Relaxed structures from a DFT study of Mn on As's site in As2Se3 (P21/c)

They can include metastable forms and reference structures, such as a clean host or a free molecule. Learned potentials proposed many of the starting structures, and made any amorphous part.

A periodic cell (As23MnSe36, charge +4), relaxed in r2SCAN+rVV10 with forces of up to 0.24 eV/Å left:
60
Lattice="0 9.9959 0 0.1042 0 12.0943 12.9675 0 0.0064" pbc="T T T"
As 3.86 6.746 0.169
As 12.519 6.777 0.175
As 8.128 6.87 0.156
Se 0.274 8.838 1.153
Se 4.454 8.844 1.161
Se 8.846 8.915 1.173
Se 1.823 2.291 1.374
Se 6.243 2.227 1.481
Se 10.538 2.279 1.471
Se 2.334 5.9 1.878
Se 6.672 6.033 1.911
Se 10.968 5.955 1.886
As 1.861 8.041 2.825
As 10.414 8.1 2.805
As 6.016 8.148 2.867
As 0.348 2.643 3.273
As 4.849 3.15 3.26
As 9.361 3.239 3.35
Se 12.574 0.394 3.895
Se 4.347 0.955 4.133
Se 8.869 1.036 4.356
Se 0.391 7.06 4.545
Se 4.645 7.061 4.586
Se 8.981 7.255 4.584
Se 6.484 3.862 4.911
Se 11.185 3.25 5.002
Se 1.729 3.491 5.038
Mn 11.103 0.956 5.432
As 2.838 1.538 5.922
As 7.068 1.822 5.972
As 1.923 8.143 6.087
As 6.006 8.301 6.206
As 10.223 8.591 6.184
Se 11.118 6.567 7.07
Se 12.368 1.177 7.212
Se 2.37 6.124 7.222
Se 6.755 6.264 7.217
Se 4.093 2.915 7.508
Se 8.466 2.99 7.589
Se 4.483 9.067 7.948
Se 8.761 9.252 7.977
Se 0.633 9.158 8.112
As 3.966 6.912 8.909
As 8.263 7.059 8.917
As 12.563 7.073 8.932
As 2.681 1.962 9.266
As 6.951 2.08 9.284
As 10.761 1.682 9.617
Se 10.685 4.066 10.141
Se 1.947 4.071 10.158
Se 6.43 4.213 10.241
Se 2.55 7.905 10.629
Se 6.821 8.048 10.622
Se 11.153 7.973 10.668
Se 12.65 1.141 10.993
Se 4.263 1.314 10.982
Se 8.558 1.358 11.06
As 0.369 3.313 11.824
As 4.921 3.413 11.977
As 9.191 3.546 12.003

A periodic cell (As23MnSe36, charge +4, net moment 2 μB), relaxed in r2SCAN+rVV10:
60
Lattice="0 9.9959 0 0.1042 0 12.0943 12.9675 0 0.0064" pbc="T T T"
As 3.701 6.751 0.165
As 8.096 6.783 0.192
As 12.452 6.823 0.161
Se 4.324 8.795 1.259
Se 8.704 8.816 1.317
Se 12.908 8.881 1.315
Se 10.636 2.15 1.407
Se 1.907 2 1.505
Se 6.351 1.986 1.491
Se 6.524 5.881 1.836
Se 10.873 5.887 1.804
Se 2.137 5.939 1.859
As 5.915 7.962 2.89
As 10.352 7.98 2.871
As 1.6 8.055 2.889
As 9.15 3.149 3.047
As 0.495 3.05 3.221
As 4.907 2.996 3.202
Se 4.327 0.878 4.197
Se 12.567 1.092 4.317
Se 9.036 1.058 4.364
Se 10.631 4.268 4.626
Se 0.214 7.018 4.627
Se 4.522 6.953 4.626
Se 8.949 6.954 4.648
Se 2.14 3.777 4.842
Se 6.522 3.795 4.836
Mn 10.845 2.142 5.789
As 2.781 1.707 5.885
As 7.17 1.751 5.883
As 5.976 8.149 6.194
As 1.62 8.238 6.214
As 10.397 8.161 6.265
Se 8.768 2.89 7.328
Se 6.603 6.125 7.33
Se 10.986 6.085 7.335
Se 2.245 6.182 7.29
Se 12.583 2.789 7.378
Se 4.219 2.948 7.445
Se 8.821 9.047 7.9
Se 0.074 9.084 7.907
Se 4.468 9.065 7.879
As 3.839 6.978 8.929
As 8.213 6.956 8.939
As 12.59 6.96 8.947
As 2.926 1.912 9.22
As 7.062 1.92 9.307
As 11.341 1.954 9.273
Se 6.598 4.1 10.231
Se 10.813 4.107 10.193
Se 2.358 3.995 10.282
Se 11.103 7.939 10.644
Se 4.748 1.13 10.711
Se 2.45 8.017 10.655
Se 6.792 7.95 10.666
Se 13.041 1.176 10.825
Se 8.671 1.163 10.928
As 0.706 3.225 11.911
As 9.262 3.297 11.886
As 5.1 3.194 11.955

A periodic cell (As23MnSe36, charge +2, net moment 2 μB), relaxed in r2SCAN+rVV10:
60
Lattice="0 9.9959 0 0.1042 0 12.0943 12.9675 0 0.0064" pbc="T T T"
As 3.789 6.746 0.157
As 8.148 6.808 0.165
As 12.486 6.815 0.16
Se 4.425 8.797 1.224
Se 0.117 8.881 1.235
Se 8.756 8.85 1.265
Se 1.895 2.066 1.449
Se 10.588 2.144 1.439
Se 6.25 2.013 1.468
Se 6.619 5.906 1.85
Se 10.938 5.947 1.826
Se 2.248 5.938 1.867
As 5.995 7.994 2.88
As 1.699 8.055 2.885
As 10.399 8.053 2.855
As 9.144 3.12 3.146
As 0.469 3.044 3.19
As 4.857 3 3.209
Se 4.262 0.882 4.189
Se 12.667 0.976 4.185
Se 9.005 1.016 4.446
Se 0.284 7.02 4.591
Se 4.611 6.968 4.611
Se 8.999 7.024 4.602
Se 2.08 3.769 4.85
Se 10.583 4.13 4.79
Se 6.485 3.773 4.854
Mn 11.024 1.964 5.704
As 2.723 1.704 5.887
As 7.109 1.743 5.931
As 1.698 8.22 6.193
As 6.023 8.196 6.199
As 10.433 8.178 6.238
Se 11.051 6.111 7.3
Se 2.333 6.161 7.257
Se 6.683 6.159 7.274
Se 12.55 2.789 7.376
Se 4.157 2.91 7.474
Se 8.514 2.9 7.543
Se 8.889 9.039 7.917
Se 0.182 9.067 7.906
Se 4.51 9.055 7.902
As 8.254 6.941 8.94
As 3.907 6.954 8.92
As 12.636 6.951 8.942
As 2.758 1.934 9.233
As 11.252 1.914 9.246
As 7.03 1.906 9.28
Se 2.18 4.056 10.224
Se 6.465 4.051 10.223
Se 10.743 4.079 10.172
Se 2.513 7.986 10.64
Se 6.84 7.987 10.637
Se 11.177 7.971 10.629
Se 12.951 1.2 10.831
Se 4.344 1.169 10.894
Se 8.62 1.182 10.954
As 0.605 3.268 11.9
As 9.231 3.298 11.916
As 4.955 3.234 11.959

A periodic cell (As23MnSe36, net moment 4 μB), relaxed in r2SCAN+rVV10 with forces of up to 0.17 eV/Å left:
60
Lattice="0 9.9959 0 0.1042 0 12.0943 12.9675 0 0.0064" pbc="T T T"
As 12.432 6.766 0.137
As 3.73 6.757 0.152
As 8.132 6.791 0.17
Se 0.064 8.839 1.165
Se 4.412 8.809 1.181
Se 8.77 8.846 1.215
Se 1.94 2.041 1.413
Se 10.655 2.062 1.445
Se 6.223 2.002 1.48
Se 2.212 5.94 1.867
Se 6.594 5.936 1.87
Se 10.908 5.938 1.855
As 5.968 8.041 2.866
As 1.622 8.076 2.853
As 10.352 8.062 2.873
As 0.481 2.923 3.191
As 4.88 3.011 3.239
As 9.261 3.06 3.188
Se 12.91 0.788 4.16
Se 4.266 0.895 4.204
Se 9.143 0.987 4.517
Se 0.251 7.01 4.574
Se 4.59 7.003 4.592
Se 8.908 7.098 4.591
Se 2.056 3.765 4.84
Se 10.655 4.078 4.838
Se 6.558 3.741 4.852
Mn 11.273 1.93 5.649
As 2.73 1.742 5.902
As 7.211 1.74 5.958
As 1.645 8.237 6.175
As 5.993 8.22 6.197
As 10.368 8.191 6.226
Se 2.322 6.181 7.216
Se 6.647 6.168 7.243
Se 11.012 6.123 7.257
Se 12.621 2.892 7.434
Se 4.187 2.961 7.471
Se 8.517 2.947 7.603
Se 8.849 9.045 7.939
Se 0.14 9.053 7.91
Se 4.476 9.075 7.905
As 8.213 6.93 8.922
As 12.57 6.93 8.932
As 3.873 6.958 8.904
As 11.289 1.931 9.2
As 2.765 1.99 9.2
As 7.021 1.958 9.306
Se 2.209 4.101 10.22
Se 10.701 4.059 10.201
Se 6.454 4.093 10.27
Se 2.466 7.989 10.617
Se 6.821 7.968 10.638
Se 11.133 7.965 10.614
Se 12.963 1.232 10.834
Se 4.313 1.195 10.893
Se 8.559 1.179 10.993
As 0.646 3.271 11.909
As 4.921 3.24 11.985
As 9.261 3.253 11.981

A periodic cell (As23MnSe36, charge -2, net moment 4 μB), relaxed in r2SCAN+rVV10 with forces of up to 0.19 eV/Å left:
60
Lattice="0 9.9959 0 0.1042 0 12.0943 12.9675 0 0.0064" pbc="T T T"
As 3.846 6.745 0.193
As 12.481 6.711 0.19
As 8.231 6.761 0.161
Se 0.214 8.8 1.143
Se 4.506 8.822 1.178
Se 8.823 8.853 1.153
Se 10.533 2.081 1.437
Se 1.954 2.155 1.418
Se 6.154 2.085 1.462
Se 2.338 5.945 1.929
Se 6.688 5.96 1.899
Se 10.994 5.983 1.97
As 10.455 8.188 2.838
As 1.701 8.091 2.9
As 6.101 8.088 2.857
As 0.374 2.918 3.186
As 4.761 3.086 3.203
As 9.164 3.218 3.155
Se 12.919 0.761 4.081
Se 4.191 0.944 4.146
Se 8.697 1.031 4.222
Se 0.268 7.083 4.614
Se 4.714 7.08 4.609
Se 9.079 7.421 4.643
Se 10.643 3.909 4.809
Se 1.94 3.786 4.851
Se 6.374 3.832 4.868
Mn 10.97 1.464 5.626
As 2.616 1.739 5.854
As 7.049 1.78 5.885
As 1.683 8.259 6.248
As 6.135 8.267 6.221
As 10.55 8.64 6.263
Se 2.448 6.175 7.188
Se 6.869 6.204 7.195
Se 11.041 6.04 7.314
Se 12.538 2.469 7.421
Se 4.06 2.935 7.46
Se 8.488 2.894 7.516
Se 0.205 8.939 8.022
Se 4.604 9.053 7.95
Se 8.967 9.156 7.977
As 12.559 6.719 8.929
As 3.988 6.915 8.898
As 8.492 6.922 8.854
As 2.653 1.942 9.193
As 6.971 1.961 9.228
As 11.286 1.786 9.264
Se 10.702 3.993 10.166
Se 2.099 4.075 10.151
Se 6.4 4.099 10.189
Se 2.572 7.917 10.619
Se 6.947 7.878 10.595
Se 11.207 7.88 10.653
Se 4.249 1.196 10.878
Se 8.431 1.187 10.973
Se 12.969 1.169 10.951
As 0.6 3.264 11.907
As 4.872 3.267 11.911
As 9.223 3.257 11.932

A periodic cell (As23MnSe36, charge -1, net moment 5 μB), relaxed in r2SCAN+rVV10:
60
Lattice="0 9.9959 0 0.1042 0 12.0943 12.9675 0 0.0064" pbc="T T T"
As 3.727 6.76 0.148
As 12.376 6.777 0.113
As 8.101 6.774 0.175
Se 0.03 8.828 1.178
Se 4.391 8.822 1.175
Se 8.732 8.842 1.202
Se 10.651 1.998 1.441
Se 2.052 2.067 1.428
Se 6.229 2.01 1.478
Se 10.896 5.936 1.838
Se 6.565 5.931 1.881
Se 2.193 5.965 1.853
As 1.601 8.1 2.858
As 5.953 8.056 2.855
As 10.298 8.054 2.873
As 0.503 2.892 3.179
As 4.887 3.022 3.239
As 9.286 3.058 3.196
Se 12.978 0.77 4.144
Se 4.269 0.914 4.217
Se 9.027 0.957 4.48
Se 0.24 7.024 4.577
Se 4.574 7.024 4.588
Se 8.836 7.104 4.577
Se 10.764 4.085 4.682
Se 2.051 3.785 4.842
Se 6.556 3.761 4.852
Mn 11.291 1.87 5.713
As 2.702 1.76 5.907
As 7.2 1.752 5.962
As 5.984 8.235 6.195
As 10.315 8.175 6.197
As 1.622 8.258 6.18
Se 10.965 6.099 7.227
Se 2.298 6.198 7.217
Se 6.617 6.172 7.24
Se 4.158 2.988 7.476
Se 12.73 2.876 7.56
Se 8.554 2.963 7.582
Se 8.819 9.025 7.932
Se 0.09 9.061 7.894
Se 4.465 9.08 7.909
As 8.189 6.917 8.923
As 12.507 6.927 8.902
As 3.849 6.967 8.905
As 2.746 2.013 9.209
As 11.437 1.903 9.264
As 7.054 1.992 9.279
Se 2.24 4.132 10.234
Se 10.784 4.02 10.272
Se 6.486 4.117 10.264
Se 2.45 7.993 10.623
Se 6.795 7.953 10.639
Se 11.089 7.985 10.589
Se 0.107 1.178 10.922
Se 4.339 1.198 10.867
Se 8.563 1.181 10.967
As 0.721 3.246 11.939
As 4.942 3.236 11.964
As 9.297 3.224 12.003

A periodic cell (As23MnSe36, charge +1, net moment 3 μB), relaxed in r2SCAN+rVV10 with forces of up to 0.12 eV/Å left:
60
Lattice="0 9.9959 0 0.1042 0 12.0943 12.9675 0 0.0064" pbc="T T T"
As 3.794 6.76 0.16
As 8.165 6.806 0.182
As 12.486 6.822 0.16
Se 4.468 8.808 1.2
Se 0.141 8.884 1.216
Se 8.798 8.861 1.233
Se 10.581 2.142 1.441
Se 6.243 2.019 1.483
Se 1.864 2.074 1.464
Se 10.955 5.949 1.841
Se 2.266 5.943 1.875
Se 6.636 5.909 1.87
As 6.018 8.013 2.878
As 1.711 8.07 2.876
As 10.406 8.062 2.854
As 9.15 3.133 3.134
As 4.845 3.03 3.206
As 0.469 3.104 3.191
Se 4.245 0.901 4.168
Se 12.643 1.026 4.193
Se 8.987 1.032 4.434
Se 0.305 7.024 4.576
Se 4.628 6.97 4.589
Se 8.998 7.041 4.592
Se 10.596 4.118 4.801
Se 2.059 3.8 4.871
Se 6.472 3.765 4.875
Mn 10.997 1.966 5.718
As 2.723 1.737 5.88
As 7.096 1.732 5.937
As 1.713 8.216 6.192
As 6.031 8.184 6.194
As 10.442 8.178 6.227
Se 2.361 6.161 7.243
Se 6.697 6.145 7.259
Se 11.072 6.109 7.268
Se 12.521 2.771 7.383
Se 4.145 2.919 7.495
Se 8.519 2.877 7.549
Se 0.199 9.037 7.915
Se 4.525 9.047 7.904
Se 8.891 9.014 7.914
As 3.922 6.941 8.921
As 8.257 6.921 8.938
As 12.627 6.926 8.953
As 2.759 1.938 9.248
As 7.013 1.889 9.289
As 11.238 1.866 9.264
Se 10.7 4.054 10.142
Se 2.168 4.073 10.207
Se 6.458 4.051 10.213
Se 2.525 7.986 10.63
Se 6.86 7.972 10.639
Se 11.18 7.975 10.622
Se 4.331 1.155 10.922
Se 12.921 1.171 10.879
Se 8.557 1.163 10.984
As 0.595 3.257 11.874
As 9.22 3.28 11.908
As 4.95 3.233 11.955

A periodic cell (As23MnSe36, charge +3, net moment 3 μB), relaxed in r2SCAN+rVV10:
60
Lattice="0 9.9959 0 0.1042 0 12.0943 12.9675 0 0.0064" pbc="T T T"
As 3.852 6.757 0.168
As 8.132 6.816 0.169
As 12.473 6.791 0.159
Se 4.462 8.848 1.168
Se 0.166 8.859 1.192
Se 8.829 8.879 1.172
Se 1.919 2.135 1.407
Se 6.266 2.203 1.473
Se 10.52 2.212 1.508
Se 2.311 5.923 1.857
Se 6.652 6.007 1.919
Se 10.964 5.961 1.884
As 1.797 8.072 2.806
As 10.397 8.104 2.821
As 6.007 8.134 2.87
As 0.44 2.965 3.186
As 4.841 3.126 3.228
As 9.329 3.195 3.41
Se 12.87 0.699 3.856
Se 4.314 0.954 4.128
Se 8.65 0.974 4.246
Se 0.391 7.064 4.544
Se 4.628 7.045 4.587
Se 8.943 7.147 4.552
Se 1.949 3.693 4.935
Se 6.448 3.855 4.906
Se 10.977 3.374 5.157
Mn 10.935 0.958 5.357
As 2.786 1.668 5.874
As 6.992 1.804 5.981
As 1.98 8.142 6.001
As 6.012 8.266 6.208
As 10.173 8.432 6.179
Se 11.13 6.479 7.126
Se 6.707 6.217 7.24
Se 12.46 1.194 7.276
Se 2.332 6.176 7.255
Se 4.131 2.937 7.497
Se 8.45 2.923 7.589
Se 4.498 9.08 7.931
Se 0.637 9.238 8.024
Se 8.754 9.157 7.975
As 3.952 6.947 8.921
As 8.234 6.981 8.939
As 12.542 7.15 8.952
As 2.752 1.935 9.246
As 6.95 2.02 9.297
As 10.859 1.722 9.624
Se 2.035 4.037 10.175
Se 10.703 4.084 10.184
Se 6.409 4.164 10.224
Se 2.547 7.945 10.642
Se 6.827 8.015 10.642
Se 11.103 8.029 10.656
Se 4.312 1.251 10.949
Se 12.717 1.174 11.036
Se 8.556 1.326 11.071
As 0.53 3.294 11.921
As 4.91 3.343 11.965
As 9.204 3.478 12.035

A periodic cell (As23MnSe36, charge +4), relaxed in r2SCAN+rVV10 with forces of up to 0.22 eV/Å left:
60
Lattice="0 9.9959 0 0.1042 0 12.0943 12.9675 0 0.0064" pbc="T T T"
As 8.098 6.776 0.141
As 3.773 6.77 0.178
As 12.525 6.804 0.186
Se 4.405 8.838 1.225
Se 8.769 8.829 1.166
Se 0.022 8.903 1.274
Se 6.291 1.987 1.464
Se 1.928 2.076 1.539
Se 10.664 1.964 1.566
Se 10.947 5.925 1.841
Se 6.588 5.945 1.858
Se 2.224 5.981 1.885
As 10.364 8.041 2.822
As 5.998 8.047 2.883
As 1.682 8.098 2.892
As 4.815 3.053 3.117
As 9.113 3.108 3.13
As 0.416 3.033 3.282
Se 8.536 0.953 4.103
Se 12.756 0.889 4.247
Se 4.204 0.955 4.163
Se 4.568 7.029 4.579
Se 8.983 7.044 4.605
Se 0.277 7.07 4.605
Se 6.393 3.857 4.77
Se 2.01 3.82 4.903
Se 10.649 3.827 4.866
As 10.957 1.601 5.728
As 6.956 1.774 5.801
As 2.717 1.776 5.919
As 1.713 8.249 6.218
As 5.976 8.236 6.183
As 10.428 8.173 6.218
Se 11.065 6.133 7.311
Se 2.347 6.186 7.272
Se 6.609 6.177 7.263
Se 8.44 2.965 7.354
Se 4.151 2.944 7.526
Se 12.34 2.538 7.689
Se 8.792 9.049 7.823
Se 0.195 9.1 7.932
Se 4.495 9.109 7.909
As 3.909 7.008 8.937
As 8.186 6.986 8.91
As 12.675 6.967 8.932
As 7.245 1.864 9.114
As 2.728 2 9.269
Mn 11.284 2.296 9.607
Se 6.753 3.918 10.232
Se 9.441 1.054 10.259
Se 2.165 4.107 10.301
Se 10.805 4.278 10.458
Se 11.185 7.907 10.649
Se 6.819 8.03 10.642
Se 2.488 8.004 10.664
Se 4.322 1.154 10.875
Se 12.797 1.269 10.855
As 9.432 2.889 11.922
As 5.092 3.193 11.877
As 0.695 3.263 12.027

A periodic cell (As23MnSe36, charge +4, atomic moments summing to 2.4 μB), relaxed in r2SCAN+rVV10 with forces of up to 0.18 eV/Å left:
60
Lattice="0 9.9959 0 0.1042 0 12.0943 12.9675 0 0.0064" pbc="T T T"
As 12.528 6.632 0.247
As 3.758 6.727 0.186
As 8.081 6.746 0.193
Se 0.057 8.789 1.203
Se 8.782 8.803 1.213
Se 1.84 1.986 1.308
Se 4.323 8.807 1.26
Se 6.335 2.013 1.431
Se 10.618 2.148 1.44
Se 2.229 5.913 1.906
Se 6.542 5.948 1.892
Se 10.932 5.856 1.927
As 1.672 8.042 2.878
As 10.382 8.009 2.85
As 5.972 8.064 2.886
As 0.519 2.969 3.144
As 4.97 3.036 3.19
As 9.161 3.079 3.21
Se 12.93 0.837 4.129
Se 8.59 0.904 4.089
Se 4.434 0.921 4.224
Se 0.268 7.069 4.643
Se 4.587 7.061 4.634
Se 8.96 7.091 4.651
Se 2.157 3.757 4.757
Se 6.57 3.814 4.86
Se 10.79 3.756 4.882
As 11.284 1.575 5.763
As 2.809 1.746 5.866
As 7.161 1.701 5.858
As 10.406 8.25 6.242
As 1.699 8.272 6.233
As 5.998 8.275 6.222
Se 2.339 6.184 7.251
Se 6.664 6.221 7.289
Se 11.04 6.174 7.282
Se 4.188 2.948 7.498
Se 12.571 2.549 7.605
Se 8.653 2.99 7.558
Se 4.487 9.097 7.944
Se 8.857 9.147 7.913
Se 0.203 9.095 7.995
As 12.669 6.926 8.904
As 3.899 6.971 8.929
As 8.236 7.043 8.929
As 2.812 1.89 9.208
As 7.084 2.047 9.214
Mn 10.719 2.241 9.193
Se 2.096 3.982 10.163
Se 6.519 4.131 10.24
Se 10.714 4.381 10.353
Se 8.941 1.334 10.722
Se 12.466 1.272 10.675
Se 11.161 7.714 10.697
Se 2.458 7.927 10.672
Se 6.819 8.003 10.69
Se 4.456 1.155 10.837
As 0.522 3.181 11.821
As 5.004 3.217 11.943
As 9.279 3.404 12.024

A periodic cell (As23MnSe36, charge +2), relaxed in r2SCAN+rVV10 with forces of up to 0.21 eV/Å left:
60
Lattice="0 9.9959 0 0.1042 0 12.0943 12.9675 0 0.0064" pbc="T T T"
As 3.788 6.795 0.146
As 8.113 6.77 0.119
As 12.511 6.811 0.17
Se 8.771 8.83 1.132
Se 4.454 8.842 1.19
Se 0.14 8.891 1.171
Se 6.207 1.966 1.464
Se 10.715 1.907 1.604
Se 1.889 2.08 1.559
Se 6.589 5.931 1.825
Se 10.953 5.96 1.848
Se 2.274 5.98 1.88
As 10.352 8.072 2.824
As 6.004 8.028 2.863
As 1.702 8.108 2.867
As 4.753 3.024 3.153
As 9.117 3.004 3.159
As 0.462 3.091 3.292
Se 8.476 0.869 4.103
Se 4.157 0.917 4.197
Se 12.825 0.955 4.292
Se 8.973 6.997 4.541
Se 4.582 6.998 4.56
Se 0.297 7.062 4.571
Se 6.357 3.807 4.796
Se 10.57 3.794 4.922
Se 2.065 3.862 4.925
As 6.93 1.706 5.793
As 11.095 1.64 5.871
As 2.697 1.798 5.944
As 10.417 8.128 6.155
As 5.997 8.185 6.171
As 1.706 8.258 6.194
Se 6.659 6.138 7.234
Se 11.056 6.118 7.286
Se 2.332 6.2 7.256
Se 8.388 2.898 7.371
Se 4.141 2.957 7.562
Se 12.382 2.77 7.714
Se 8.809 9.019 7.798
Se 0.164 9.102 7.9
Se 4.53 9.084 7.896
As 3.906 6.991 8.918
As 8.22 6.951 8.892
As 12.64 6.982 8.928
As 7.239 1.776 9.142
As 2.66 2.087 9.293
Mn 11.299 2.376 9.639
Se 9.506 1.058 10.209
Se 6.752 3.842 10.241
Se 2.155 4.215 10.318
Se 10.673 4.308 10.524
Se 2.498 8.019 10.624
Se 6.845 8.012 10.603
Se 11.194 7.962 10.637
Se 4.188 1.17 10.919
Se 12.869 1.366 10.851
As 5.047 3.194 11.88
As 9.427 2.807 11.978
As 0.688 3.352 12.054

A periodic cell (As23MnSe36, charge +2, atomic moments summing to 2.4 μB), relaxed in r2SCAN+rVV10:
60
Lattice="0 9.9959 0 0.1042 0 12.0943 12.9675 0 0.0064" pbc="T T T"
As 3.76 6.744 0.176
As 8.076 6.736 0.159
As 12.482 6.752 0.194
Se 4.425 8.805 1.194
Se 8.748 8.792 1.187
Se 0.068 8.867 1.178
Se 1.851 2.025 1.42
Se 6.31 1.972 1.442
Se 10.64 2.072 1.501
Se 6.565 5.892 1.87
Se 10.928 5.893 1.876
Se 2.213 5.955 1.889
As 10.341 8.019 2.843
As 5.987 8.015 2.863
As 1.665 8.094 2.861
As 0.516 3.029 3.22
As 4.899 2.987 3.186
As 9.149 3.047 3.201
Se 8.576 0.893 4.141
Se 4.318 0.884 4.224
Se 12.901 0.899 4.209
Se 4.569 7.009 4.586
Se 8.951 7.018 4.599
Se 0.259 7.057 4.575
Se 2.176 3.803 4.813
Se 6.471 3.782 4.859
Se 10.693 3.789 4.904
As 7.105 1.698 5.88
As 11.298 1.676 5.879
As 2.762 1.756 5.899
As 5.983 8.226 6.175
As 10.384 8.207 6.195
As 1.67 8.261 6.187
Se 2.287 6.189 7.248
Se 6.636 6.186 7.259
Se 11.035 6.16 7.256
Se 4.18 2.941 7.522
Se 8.579 2.946 7.512
Se 12.626 2.829 7.591
Se 0.178 9.097 7.928
Se 4.488 9.065 7.907
Se 8.817 9.061 7.878
As 3.861 6.966 8.912
As 8.225 6.964 8.916
As 12.613 6.962 8.915
As 7.171 1.923 9.216
As 2.751 1.983 9.256
Mn 11.032 2.219 9.272
Se 6.601 4.005 10.254
Se 2.139 4.088 10.253
Se 10.763 4.323 10.359
Se 9.111 1.249 10.638
Se 6.812 7.973 10.635
Se 11.142 7.878 10.656
Se 2.473 7.97 10.661
Se 12.679 1.3 10.779
Se 4.345 1.158 10.883
As 5.014 3.2 11.945
As 0.569 3.261 11.922
As 9.338 3.267 12.01

A periodic cell (As23MnSe36, atomic moments summing to 3.7 μB), relaxed in r2SCAN+rVV10 with forces of up to 0.16 eV/Å left:
60
Lattice="0 9.9959 0 0.1042 0 12.0943 12.9675 0 0.0064" pbc="T T T"
As 3.731 6.739 0.137
As 8.1 6.766 0.145
As 12.394 6.806 0.124
Se 4.402 8.785 1.184
Se 8.717 8.836 1.172
Se 0.075 8.864 1.158
Se 1.856 2.009 1.444
Se 6.296 1.94 1.466
Se 10.689 2.048 1.52
Se 2.174 5.939 1.836
Se 6.578 5.907 1.851
Se 10.888 5.961 1.858
As 1.622 8.063 2.844
As 10.299 8.077 2.849
As 5.964 8.008 2.86
As 0.528 3.036 3.21
As 4.872 2.963 3.194
As 9.215 3.023 3.205
Se 4.301 0.861 4.237
Se 8.583 0.886 4.158
Se 12.944 0.924 4.251
Se 0.223 7.029 4.56
Se 4.573 6.976 4.58
Se 8.924 7.019 4.575
Se 2.203 3.799 4.807
Se 6.43 3.781 4.858
Se 10.693 3.772 4.958
As 7.104 1.719 5.885
As 2.773 1.771 5.929
As 11.38 1.701 5.977
As 1.643 8.223 6.17
As 5.984 8.18 6.186
As 10.326 8.225 6.181
Se 6.671 6.144 7.248
Se 2.269 6.165 7.229
Se 10.973 6.188 7.253
Se 4.194 2.953 7.546
Se 8.559 2.955 7.495
Se 12.72 2.906 7.594
Se 4.478 9.037 7.898
Se 0.154 9.1 7.889
Se 8.772 9.094 7.867
As 3.846 6.928 8.894
As 8.224 6.98 8.911
As 12.524 6.999 8.928
As 7.25 1.902 9.245
As 2.751 1.96 9.25
Mn 11.2 2.255 9.375
Se 6.639 3.973 10.29
Se 2.157 4.058 10.27
Se 10.671 4.423 10.383
Se 9.202 1.229 10.638
Se 2.468 7.979 10.612
Se 6.793 7.967 10.627
Se 11.117 8.054 10.618
Se 12.842 1.166 10.777
Se 4.324 1.146 10.905
As 0.54 3.188 11.894
As 5.022 3.17 11.957
As 9.359 3.26 12.004

A periodic cell (As23MnSe36, charge -2, atomic moments summing to 3.9 μB), relaxed in r2SCAN+rVV10 with forces of up to 0.11 eV/Å left:
60
Lattice="0 9.9959 0 0.1042 0 12.0943 12.9675 0 0.0064" pbc="T T T"
As 8.092 6.795 0.143
As 12.369 6.784 0.15
As 3.635 6.684 0.183
Se 8.693 8.883 1.149
Se 4.354 8.768 1.162
Se 12.918 8.895 1.189
Se 2.098 1.92 1.363
Se 6.304 1.959 1.435
Se 10.667 1.968 1.551
Se 6.569 5.919 1.841
Se 2.074 5.963 1.836
Se 10.827 5.972 1.879
As 5.918 8.028 2.829
As 10.277 8.118 2.834
As 1.497 8.259 2.895
As 0.625 2.683 3.147
As 4.802 2.947 3.131
As 9.278 2.963 3.308
Se 0.225 0.588 4.172
Se 4.31 0.839 4.196
Se 8.566 0.865 4.276
Se 4.526 6.998 4.556
Se 0.186 7.054 4.581
Se 8.89 7.059 4.566
Se 2.226 3.735 4.709
Se 6.355 3.804 4.798
Se 10.794 3.671 5.016
As 2.737 1.746 5.891
As 6.966 1.767 5.879
As 1.605 8.225 6.186
As 5.935 8.197 6.17
As 10.295 8.247 6.176
As 11.449 1.792 6.475
Se 2.253 6.146 7.213
Se 6.629 6.162 7.228
Se 10.903 6.195 7.255
Se 8.366 3.05 7.44
Se 4.171 2.951 7.502
Se 0.078 3.098 7.548
Se 4.428 9.03 7.895
Se 0.127 9.083 7.92
Se 8.718 9.101 7.857
As 3.808 6.912 8.899
As 8.185 6.993 8.905
As 12.451 6.987 8.944
As 2.742 1.95 9.221
As 7.21 1.972 9.248
Mn 11.324 2.359 9.181
Se 6.609 4.034 10.305
Se 2.268 4.061 10.259
Se 9.259 1.325 10.511
Se 10.927 4.434 10.572
Se 2.42 7.945 10.611
Se 6.76 7.975 10.627
Se 11.099 8.087 10.635
Se 4.384 1.139 10.834
Se 12.936 1.198 10.807
As 0.683 3.119 11.926
As 4.986 3.161 11.943
As 9.45 3.254 12.002

A periodic cell (As23MnSe36, charge -1, atomic moments summing to 4.5 μB), relaxed in r2SCAN+rVV10 with forces of up to 0.11 eV/Å left:
60
Lattice="0 9.9959 0 0.1042 0 12.0943 12.9675 0 0.0064" pbc="T T T"
As 8.101 6.786 0.148
As 12.344 6.789 0.132
As 3.733 6.716 0.162
Se 0.083 8.835 1.202
Se 4.385 8.774 1.194
Se 8.707 8.874 1.156
Se 6.263 1.962 1.446
Se 2.04 1.995 1.488
Se 10.652 2 1.512
Se 2.183 5.9 1.856
Se 6.592 5.917 1.863
Se 10.834 5.982 1.872
As 1.6 8.02 2.877
As 5.965 8.021 2.863
As 10.274 8.112 2.851
As 0.641 3.019 3.176
As 4.804 2.978 3.169
As 9.171 3.001 3.165
Se 8.515 0.884 4.146
Se 4.281 0.865 4.218
Se 13 0.908 4.18
Se 0.191 7.001 4.594
Se 4.573 6.992 4.586
Se 8.891 7.042 4.572
Se 2.243 3.823 4.819
Se 6.379 3.803 4.828
Se 10.695 3.757 4.861
As 7.026 1.75 5.858
As 11.426 1.71 5.898
As 2.752 1.777 5.929
As 1.606 8.212 6.192
As 5.972 8.194 6.202
As 10.297 8.229 6.188
Se 6.672 6.154 7.247
Se 2.234 6.158 7.26
Se 10.924 6.178 7.254
Se 12.779 2.888 7.438
Se 8.499 2.961 7.426
Se 4.167 2.944 7.553
Se 4.45 9.028 7.911
Se 0.111 9.091 7.905
Se 8.753 9.095 7.882
As 3.833 6.909 8.908
As 8.216 6.977 8.928
As 12.463 6.991 8.94
As 7.24 1.933 9.213
As 2.696 1.948 9.253
Mn 11.377 2.26 9.395
Se 6.605 4.004 10.259
Se 2.171 4.061 10.264
Se 10.913 4.438 10.549
Se 9.197 1.284 10.577
Se 2.463 7.951 10.637
Se 6.778 7.975 10.632
Se 11.098 8.085 10.64
Se 12.994 1.131 10.927
Se 4.306 1.15 10.891
As 4.999 3.182 11.927
As 0.629 3.142 11.97
As 9.418 3.275 11.982
